| Crystal | Space group | System | Theory | Remark | Result | lab value |
|---|---|---|---|---|---|---|
| IrOPb<sub>6</sub> | P-31m | - | DFT (r2SCAN) | - | N(E) within ~0.2 eV of E<sub>F</sub> 0.572 states/eV per atom | - |
| B<sub>2</sub>FePt | Amm2 | - | r2SCAN+rVV10 | - | calculated band gap E<sub>g</sub> 0.00 eV | - |
| Ag<sub>5</sub>Cu | Cmmm | +3% biaxial strain parallel to (001) | DFT (PBEsol) | - | volume per atom 16.0 A^3/atom | - |
| Fe2Co3In | C2/m | - | DFT (PBEsol) | - | D<sub>calc</sub> 9.146 g/cm³; average distance from each atom to its closest neighbor 2.423 Å; a 8.459 Å; lattice parameter b 3.861 Å; cell length c 5.062 Å; lattice angle β of the conventional cell 117.7 ° | - |
| GeO<sub>4</sub>Sn | I-4 | - | hybrid DFT (HSE06) | - | calculated band gap E<sub>g</sub> 4.71 eV | - |
| Mg<sub>2</sub>S<sub>4</sub>Sn | Cmc2<sub>1</sub> | - | MACE-MPA-0 (machine-learned potential) | without LO-TO splitting | highest-frequency Γ mode without LO–TO splitting 336 cm^-1 | Mg2S4Sn (Pnma): highest zone-centre phonon 400 cm⁻¹ (Raman) |
| AlF<sub>6</sub>W | Fm-3m | - | DFT (r2SCAN) | - | volume per atom 14.2 A^3/atom | - |
| AlBFe<sub>6</sub>Ga | P-6 | FM ordering | DFT (PBEsol) | - | volume per atom 11.0 A^3/atom | - |
| SeTaTe<sub>3</sub> | Ama2 | - | hybrid DFT (HSE06) | - | frequency of the lowest Γ-point optical mode (negative values denote imaginary frequencies) 69.36 cm^-1 | - |
| Al<sub>8</sub>Ir | I4/mmm | - | LAK | - | calculated band gap E<sub>g</sub> 0.00 eV | - |
| Co<sub>4</sub>Cr<sub>3</sub>Fe | P2<sub>1</sub>/m | - | DFT (PBEsol) | - | volume per atom 10.2 A^3/atom | - |
| In<sub>3</sub>Ni<sub>4</sub>Y<sub>2</sub> | P-3m1 | - | DFT (r2SCAN) | - | N(E) within ~0.2 eV of E<sub>F</sub> 0.578 states/eV per atom | - |
| CFe<sub>6</sub>N<sub>2</sub> | P-31m | at a pressure of 15 GPa | DFT (PBEsol) | - | volumetric strain -5.332 % | - |
| Ruddlesden-Popper Ca<sub>3</sub>O<sub>7</sub>Ti<sub>2</sub> | - | at a pressure of 20 GPa | HLE16 | - | calculated band gap E<sub>g</sub> 2.56 eV | Ca3O7Ti2 (Cmc21) at ambient pressure: band gap 3.94 eV (single crystal, 300 K, optical absorption) |
| NPtV<sub>3</sub> | Pm-3m | - | MACE-MPA-0 (machine-learned potential) | - | enthalpy of formation -0.85 eV/atom | - |
| AgAu5Sn4Sb4 | P-1 | at 1 GPa | SOGGA | - | volume per atom 23.1 A^3/atom | - |